| Crystal | Space group | System | Method | Atomic volume [Å3/atom] | measured |
|---|---|---|---|---|---|
| V10Os | C2/m | - | DFT-PBEsol | 13.0 | - |
| CrAu3 | Pm-3m | (001) plane strained biaxially by +2% | DFT (LDA) | 16.2 | - |
| strontium hexafluoroplumbate (SrPbF6) | R-3 | - | DFT (LDA) | 12.6 | SrPbF6 (P42/mmc): volume 15.20 Å³/atom (diffraction) |
| massicot (lead(II) oxide) | - | (100) plane strained biaxially by +2.4% | r²SCAN+rVV10 | 19.9 | unstrained PbO (Pbcm): volume 19.08 Å³/atom (diffraction) |